Simulation summary

We ran DFT (PBEsol) on Zr5TiN6 in Pmmm and found that its computed band gap is 0.00 eV.
When PbMgSeTe in P3m1 is calculated with GW (G0W0 from PBE), the computed band gap is 1.39 eV.
When SnCdO2 in P4mm (in the SnZnO2 lattice) is calculated with hybrid DFT (HSE06), the computed band gap is 1.03 eV.
When LiAgTaNbO6 in R3 is calculated with DFT (PBEsol), the computed band gap is 2.08 eV.
We ran DFT (r2SCAN) on B1 ZnS (remark: doubtful: the gap is so narrow that the bands may be crossed or inverted) and found that its computed band gap is 0.13 eV. As measured, ZnS (sphalerite, F-43m) has a band gap of 3.8 eV (p-type).
When Bi4Ti3O12 in C2/m (+0.8% biaxial strain in the (001) plane) is calculated with DFT-LDA, the computed band gap is 1.60 eV. When unstrained Bi4Ti3O12 (phase not stated) is measured, the band gap is 3.1 eV.
We ran PBE0 on Th2N2BrCl in P2_1/m ((001) in-plane biaxial strain of +3%) and found that its computed band gap is 4.56 eV.
We ran DFT-LDA on SnGeO2 in P4/nmm and found that its computed band gap is 0.46 eV.
We ran hybrid DFT (HSE06) on Bi2ScAlO6 in P4/mmm and found that its computed band gap is 1.86 eV.
When V2O5 in R-3m is calculated with DFT (PBEsol) (remark: doubtful: it relaxed to a cell whose proportions differ from the given one's by over 8%), the computed band gap is 1.89 eV. Measurements on V2O5 (Pmmn) find a band gap of 2.23 eV.
We ran HSE06@PBE on cubic perovskite KMgF3 in Pm-3m and found that its computed band gap is 9.19 eV.
When CoFe in Cmm2 (+4.5% biaxial strain in the (010) plane, other dimensions held) is calculated with WC, the computed band gap is 0.00 eV. When unstrained CoFe (phase not stated) is measured, the band gap is 0 eV (metallic, no gap).
When WMoO6 in Amm2 is calculated with HSE06@PBE, the computed band gap is 1.81 eV.
We ran DFT (PBE) on W4SSe7 in P3m1 and found that its computed band gap is 0.74 eV.
We ran GW (G0W0 from PBE) on Al4PAs3 in P3m1 and found that its computed band gap is 2.30 eV.
When HgZnS2 in P63mc is calculated with DFT (r2SCAN), the computed band gap is 0.78 eV.
When Al4SbAs3 in P-43m ((001) in-plane biaxial strain of -0.75%) is calculated with DFT (PBEsol), the computed band gap is 0.60 eV.
We ran r2SCAN+rVV10 on GaAl2N3 in P3m1 (P3m1 order with 33% unlike pairs) and found that its computed band gap is 3.61 eV. As measured, GaAl2N3 (alloy, P63mc) has a band gap of 4.87 eV (film, optical transmittance and reflectance).
We ran DFT (PBEsol) on InScAs4N6 in P3m1 (on the lattice of InScAl4N6) and found that its computed band gap is 0.00 eV.
We ran hybrid DFT (HSE06) on orthorhombic CaCl2 in Pnnm (+1% biaxial strain in the (100) plane) and found that its computed band gap is 7.12 eV. As measured, unstrained CaCl2 (Pnnm) has a band gap of 10.5 eV (single crystal, XPS and quantum yield).
We ran HSE06@PBE on W2MoO9 in P-3m1 ((0001) in-plane biaxial strain of +2%) and found that its computed band gap is 1.87 eV.
When RuCoNi2Si8 in Cm is calculated with DFT (r2SCAN), the computed band gap is 0.00 eV.
When In2GaP2As in P3m1 is calculated with DFT (PBE), the computed band gap is 0.21 eV.
We ran PBE0@PBE on Janus SnSSe and found that its computed band gap is 2.10 eV. In experiments on SnSSe (alloy, P-3m1), the band gap is 1.59 eV (nanostructure, diffuse reflectance).